DFT results

DyRhIn (space group P-62m, #189) | DFT-PBE | V/N 21.4 Å³/atom; vs lab value: volume 20.84 Å³/atom (diffraction)
Ta3MoB2 (space group Amm2, #38) | DFT-r2SCAN | mass density 13.99 g/cm³ | cohesive energy 7.63 eV/atom | D(E_F) 0.30 per eV per atom
CaAlGe (space group P-6m2, #187) | DFT-r2SCAN | formation enthalpy -0.52 eV/atom
Na2PtH6 (space group I4/mmm, #139) | DFT-r2SCAN | formation enthalpy -0.37 eV/atom
Cs2NaGdCl6 (space group Fm-3m) | DFT-PBE | formation enthalpy -2.18 eV/atom; vs lab value: formation enthalpy -2380 kJ/mol (ideal cryolite (elpasolite), cubic, single crystal, 298 K, solution calorimetry with thermochemical cycle)
Ba3Pb2Ta2O12 (space group P4/mmm, #123) | DFT-r2SCAN | formation enthalpy -2.48 eV/atom
Hg3Se2Cl2 (space group I2_13, #199) | HSE06+D3 | theoretical bandgap 2.88 eV; vs lab value: band gap 3.2 eV (diffuse reflectance)
TiSnS3 (space group Pnma, #62) | DFT-HSE06 | theoretical minimum direct band gap 0.84 eV
LaGdPt (space group Pnma, #62) | DFT-r2SCAN | maximum local magnetic moment 7.16 μ_B | μ_0M 0.00 T | magnitude of the spin polarization at the Fermi level 0.0 % | energy gain of the FM state over the most stable alternative spin configuration -33 meV per magnetic atom
BaCrAs (space group P4/nmm, #129) | r²SCAN+rVV10 | formation enthalpy -0.78 eV/atom
NaLaS2 (space group P6_3mc, #186) | r²SCAN+rVV10 | magnetic moment 0.00 μ_B/atom
Na2PtH4 (space group I4/mmm) | r²SCANh | V/N 12.8 Å³/atom; vs lab value: volume 13.49 Å³/atom (diffraction)